DFT results

CoCu2Ru(11-20) surface (P3m1, #156), 7.7 Å thick film
functional: r2SCAN
net magnetic moment μ: 0.67 Bohr magnetons per atom

B2LuO6Ti (R-3, #148)
functional: PBEsol
net magnetic moment μ: 0.10 Bohr magnetons per atom

Fe2RhCo (P4/mmm), (110) surface, 6.1 Å film
functional: PBEsol
net magnetic moment μ: 2.16 Bohr magnetons per atom

CoFe2Ni(110) surface (P4/mmm, #123), 8.1 Å thick film
functional: LDA
remark: doubtful: the cells may differ in a second way, such as a distortion that only some of them made, so their differences needn't come from the stated change
net magnetic moment μ: 1.90 Bohr magnetons per atom

CoNi(11-20) surface (R-3m, #166), 6.1 Å thick film
functional: LDA
net magnetic moment μ: 1.19 Bohr magnetons per atom

CuO2Zn, film with its surfaces parallel to the (110) planes, film thickness ca. 8 Å, Miller indices {110} in the underlying tetragonal lattice, Mg substitution at the outermost Cu positions
functional: optB88-vdW
remark: doubtful: the run may have ended in a false, metastable or unconverged electronic or spin state
net magnetic moment μ: 0.00 Bohr magnetons per atom

FeMnNi9Pt (Amm2, #38)
functional: SCAN
net magnetic moment μ: 1.13 Bohr magnetons per atom

LiNbO3-type FeGaO3 (R3c, #161)
functional: PBEsol
remark: not the ground state
net magnetic moment μ: 0.99 Bohr magnetons per atom
measured: FeGaO3 (orthorhombic Pc2_1n, Pna21): saturation moment per atom = 0.09 μB (ceramic, 5 K, vibrating sample magnetometry)

ordered CrBr0.5Cl2.5, two-dimensional crystal
functional: PW91
net magnetic moment μ: 0.75 Bohr magnetons per atom

CdMnTe2 (Pmn21), (100) surface, 9.2 Å film
functional: PBE+U
remark: not the ground state
net magnetic moment μ: 1.25 Bohr magnetons per atom

NbO4Ti(010) surface (Pnc2, #30), 4.7 Å thick film
functional: PBEsol
net magnetic moment μ: 0.00 Bohr magnetons per atom

Cr3Se4 (C2/m, #12)
functional: LDA
net magnetic moment μ: 1.34 Bohr magnetons per atom

B20 MnSi(001) surface (P2_13, #198), 4.4 Å thick film
functional: PW91
net magnetic moment μ: 1.04 Bohr magnetons per atom

Co3Cu (Pm-3m, #221)
functional: PBEsol
net magnetic moment μ: 1.30 Bohr magnetons per atom

FeNiSn2 (P6/mmm, #191)
functional: PBE
net magnetic moment μ: 0.52 Bohr magnetons per atom

L10 FeNi(110) surface, 3.6 Å thick film
functional: PBE
net magnetic moment μ: 1.82 Bohr magnetons per atom

Fe3Sn, film with its surfaces parallel to the (0001) planes, ca. 8 Å thick, outermost tin exchanged for silicon
functional: PBEsol
net magnetic moment μ: 1.67 Bohr magnetons per atom

Ba2S6TiV (P-3m1, #164)
functional: r2SCAN
net magnetic moment μ: 0.09 Bohr magnetons per atom

NbMnP (Pnma), (010) surface, 7.1 Å film
functional: PBEsol
net magnetic moment μ: 0.41 Bohr magnetons per atom

Ni, film with its surfaces parallel to the (111) planes, ca. 10 Å thick, outermost nickel exchanged for gold
functional: PBE
net magnetic moment μ: 0.36 Bohr magnetons per atom

MnS (Fm-3m)
functional: PBEsol
remark: not the ground state
net magnetic moment μ: 2.08 Bohr magnetons per atom

Ni3Pt, film with its surfaces parallel to the (111) planes, ca. 8 Å thick, outermost platinum exchanged for manganese
functional: PBE
net magnetic moment μ: 1.02 Bohr magnetons per atom

L12 MnNi3 (Pm-3m), (111) surface, 6.1 Å film
functional: PBEsol
net magnetic moment μ: 1.28 Bohr magnetons per atom

B2FeV(010) surface (Amm2, #38), 4.5 Å thick film
functional: PBE
net magnetic moment μ: 0.39 Bohr magnetons per atom

tetragonal FeTe (P4/nmm), sheet, 4 layers
functional: rev-vdW-DF2
net magnetic moment μ: 0.98 Bohr magnetons per atom

AlCo2Cu, film with its surfaces parallel to the (001) planes, around 8 Å in thickness, indices relative to the ordered structure's axes, outermost Al exchanged for In
functional: PBEsol
net magnetic moment μ: 0.62 Bohr magnetons per atom

tolbachite (Cl2Cu), two-dimensional crystal, 3-layer
functional: PBE+D3(BJ)
net magnetic moment μ: 0.33 Bohr magnetons per atom

Pt2Mo-type VNi2 (Immm), (010) surface, 5.3 Å film
functional: PBE
net magnetic moment μ: 0.32 Bohr magnetons per atom

GdN(110) surface (Fm-3m, #225), 7.0 Å thick film
functional: PBEsol
net magnetic moment μ: 3.50 Bohr magnetons per atom

MnPtSb(110) surface (F-43m, #216), 6.6 Å thick film
functional: PBE
net magnetic moment μ: 1.35 Bohr magnetons per atom

FeMnNi6 (Fm-3m, #225)
functional: PBE
net magnetic moment μ: 1.22 Bohr magnetons per atom

CoGe (Pm-3m), (110) surface, 10.2 Å film
functional: PBEsol
net magnetic moment μ: 0.26 Bohr magnetons per atom